[r2SCAN] rhombohedral AgAsO3 [R-3, No. 148], Cu replacing Ag, 1 in 8: cell length a = 4.901 Å, lattice parameter c = 17.19 Å, ⟨d⟩ from the doped site to its 3 NNs = 1.958 Å, volumetric strain based on volume per atom = -0.004 %
[HISS] hexagonal Pt3Fe [P6_3/mmc, No. 194], neutral vacancy on the Pt sublattice, 24-atom cell: DOS within ~0.4 eV of EF = 0.334 states/eV per atom, degree of spin polarisation around EF = -18.44 %, largest local spin magnetic moment μ_spin = 3.893 μB
[r2SCAN] hexagonal Ni2W [P6/mmm, No. 191]: DOS within ~0.4 eV of EF = 0.983 states/eV per atom
[r2SCAN] cubic InZnAgPd [F-43m, No. 216], (110) facet, 4.5 Å film: γ_surf = 0.8 J m-2
[BLYP] hexagonal AlZn3V3 [P6_3/m, No. 176]: DOS within ~0.4 eV of EF = 0.685 states/eV per atom
[HSE06] monoclinic Ga6N3P2As [Pm, No. 6], Cd replacing Ga (site 4 of 6), 1 in 12: substitution energy E_sub = 1.9 eV
[HISS] tetragonal UHfN2 [P4/mmm, No. 123]: mean atomic volume = 13 Å³/atom
[HSE06] cubic BiZr6Sb [Pm-3, No. 200] (remark: doubtful: the cell's symmetry or starting geometry may have kept it from a lower structure): DOS within ~0.4 eV of EF = 1.071 states/eV per atom
[HSE06] tetragonal Hf3Mg5 [P4/mmm, No. 123], (110) facet, 4.4 Å film: work function Φ = 3.4 eV
[LDA] YInSe3 [P3m1] (remark: doubtful: it includes the strain energy of another functional's geometry): E_f = -1.2 eV atom⁻¹
[PET-OMat-S (machine-learned potential)] CaAu2In2 [P-1], Tl substituting for In (5-fold site), 1 in 12: substitution energy E_sub = 0.5 eV
[HSE06] SrCu2O3 [Cmmm], Rb substituting for Sr, 1 in 6: DOS within ~0.4 eV of EF = 0.206 states/eV per atom
[HSE12s+SOC] RuRh7Pt4 [P-3m1], Al substituting for Pt (site 1 of 2), 25% Al: DOS within ~0.4 eV of EF = 0.814 states/eV per atom
[r2SCAN] MnCa2I6, Ag replacing Mn in a sheet, 1 in 4: work function Φ = 6.4 eV
[PBEsol] tetragonal HgPd5Se [P4/mmm, No. 123], Cl replacing Se, 1 in 4: DOS within ~0.4 eV of EF = 0.442 states/eV per atom
[PBEsol] Pd2Sn [Pnma]: cell length a = 5.615 Å, unit cell dimension b = 4.333 Å, lattice parameter c = 8.110 Å, theoretical density = 11.16 g/cm3, average nearest-neighbor distance = 2.680 Å, mean separation ⟨d⟩ between tin and its 10 closest neighbors = 2.775 Å [measured: a = 5.65, b = 4.31, c = 8.12 Å (on the paper's own axes), density = 11.08 g/cm³ (paolovite, calculated from cell, X-ray)]